Formula	Space group	Case	Method	Remark	Result	experiment
(101̄0)-oriented wurtzite beryllium selenide surface	-	atoms: relaxed in HSE06, against: CdTe	band alignment (HSE06, as a correction to r2SCAN+rVV10)	-	HSE06 CBO vs. CdTe 1.87 eV; E_v(CdTe) − E_v at the HSE06 level 0.68 eV; HSE06 limiting barrier height for carriers from CdTe 0.68 eV	-
Hf₃TlB₅	P6̄m2, no. 187	-	r2SCAN meta-GGA	-	D_calc 12.05 g/cm³; signed distance to the hull of all other phases (positive above) 29 meV atom⁻¹; atomisation energy per atom 6.68 eV atom⁻¹; density of states at the Fermi energy 0.25 per eV per atom	-
Sr4Ca6(O2)(PO4)6	P-3	-	HSE06 hybrid DFT	-	theoretical electronic band gap 4.9 eV	-
Ta₂WSb	P4/nmm, no. 129	-	r2SCAN meta-GGA	-	D_calc 13.83 g/cm³; signed distance to the hull of all other phases (positive above) 100 meV atom⁻¹; atomisation energy per atom 6.67 eV atom⁻¹; density of states at the Fermi energy 0.44 per eV per atom	-
HgBeS₂	I4̄2d, no. 122	-	r2SCAN meta-GGA	-	formation enthalpy -0.7 eV atom⁻¹	-
Mg2HfTi2CN4	R-3m	-	r2SCAN meta-GGA	-	D_calc 6.22 g/cm³; signed distance to the hull of all other phases (positive above) 51 meV atom⁻¹; atomisation energy per atom 6.05 eV atom⁻¹; density of states at the Fermi energy 0.05 per eV per atom	-
Y₂Nb₃N	P4/nmm, no. 129	-	r2SCAN meta-GGA	the magnetic order is undecided	largest atom-resolved magnetic moment 0.15 μB; magnetization 0.03 T; Fermi-level spin polarization magnitude 7 %; energy of the lowest non-ferromagnetic order relative to the ferromagnetic state -3 meV per magnetic atom	-
ZnGeN₂ (zinc germanium nitride)	P4̄m2, no. 115	-	HSE06 hybrid DFT	-	theoretical smallest valence-to-conduction band separation at the same k-point 2.50 eV; theoretical band gap with SOC 2.50 eV	ZnGeN2 (Pna21): band gap = 3.4 eV (vapor-liquid-solid grown, photoluminescence), band gap = 3.2 eV (powder, diffuse reflectance at room temperature)
Ba₄AgMo₅O₂₀	P1̄, no. 2	-	r2SCAN+U	-	volume 16 Å³ per atom	-
MnTiF₈	C2/m, no. 12	-	r2SCAN+rVV10	-	volume 12 Å³ per atom	-
Hf2WC3	P63/mmc	(20-21) surface	r2SCAN meta-GGA	perhaps lowered by a distortion	E_surf 2.9 J/m2	-
Ti₃W₂Si₃O	P6₃/mcm, no. 193	-	r2SCAN meta-GGA	-	magnetic moment 0.0 Bohr magnetons per atom	-
TaNb2Au	P4/nmm	-	DFT (PBEsol)	-	volume 17 Å³ per atom	-
Y₁₂ScMg₄₅	R3m, no. 160	-	r2SCAN meta-GGA	-	formation enthalpy -0.1 eV atom⁻¹	-
TeO₂ (tellurium dioxide)	P2₁2₁2₁, no. 19	-	HSE06 hybrid DFT	-	theoretical smallest valence-to-conduction band separation at the same k-point 4.43 eV; theoretical band gap with SOC 4.14 eV	TeO2 (alpha-TeO2 (paratellurite), P41212): smallest direct gap = 3.79 eV (powder, diffuse reflectance spectroscopy); TeO2 (α, P41212): optical gap = 3.75 eV
Ra3SnSi3Se	C2/m	(24-1) surface	r2SCAN+rVV10	perhaps lowered by a distortion	E_surf 0.7 J/m2	-
InSb₃S₆	Cmc2₁, no. 36	-	r2SCAN+rVV10	-	volume 26 Å³ per atom	-
Sc4Hf4C7	P2/m	-	r2SCAN meta-GGA	-	D_calc 7.97 g/cm³; signed distance to the hull of all other phases (positive above) 49 meV atom⁻¹; atomisation energy per atom 7.15 eV atom⁻¹; density of states at the Fermi energy 0.24 per eV per atom	-
TiGeTe4	Cmc21	-	HSE06 hybrid DFT	-	theoretical smallest valence-to-conduction band separation at the same k-point 0.86 eV; theoretical band gap with SOC 0.61 eV	-
(112̄0)-oriented Ba₂GaTaO₆ surface	P6₃mc, no. 186	-	r2SCAN meta-GGA	-	E_surf 1.1 J/m2	-
(0001)-oriented GaSiSe surface	R3̄m, no. 166	-	r2SCAN+rVV10	-	VBM depth below vacuum 5.7 eV	-
BaPdSnS4	I4/mcm	elements: metals	r2SCAN meta-GGA	-	lowest formation energy of an A_B + B_A antisite defect pair 2.48 eV	-
(010)-oriented Sc₂Co₃Al₉ surface	C2/c, no. 15	spin-paired calculation	r2SCAN meta-GGA	-	E_surf 1.7 J/m2	-
La4Rh7Ga6	Im-3m	(100) surface	r2SCAN meta-GGA	-	E_surf 1.3 J/m2	-
Ti₃W₁₀C₁₃	R3̄m, no. 166	-	r2SCAN meta-GGA	-	D_calc 13.28 g/cm³; signed distance to the hull of all other phases (positive above) 3 meV atom⁻¹; atomisation energy per atom 7.79 eV atom⁻¹; density of states at the Fermi energy 0.11 per eV per atom	-
Mn₃Rh₄PdAgIn₃	P4/nmm, no. 129	-	r2SCAN meta-GGA	-	shear elastic modulus 58 GPa; E 154 GPa	-
Mo2NiPt	Pmma	(001) surface, no spin	r2SCAN meta-GGA	-	work function φ 5.2 eV	-
CaMg₉Si₁₀As₂₀	I4̄, no. 82	-	r2SCAN meta-GGA	-	volume 24 Å³ per atom	-
CuNi2Te2	Pmm2	-	r2SCAN meta-GGA	-	shear elastic modulus 39 GPa; E 102 GPa	-
RbGa₃F₈	P4/nmm, no. 129	-	r2SCAN+rVV10	-	magnetic moment 0.0 Bohr magnetons per atom	-
YTiSi	P4/nmm	-	r2SCAN meta-GGA	-	mean E_vac for a set of vacancies 2.50 eV	-
LuZr₂TaPbC₃	P6₃mc, no. 186	-	r2SCAN meta-GGA	-	theoretical electronic band gap 0.0 eV	-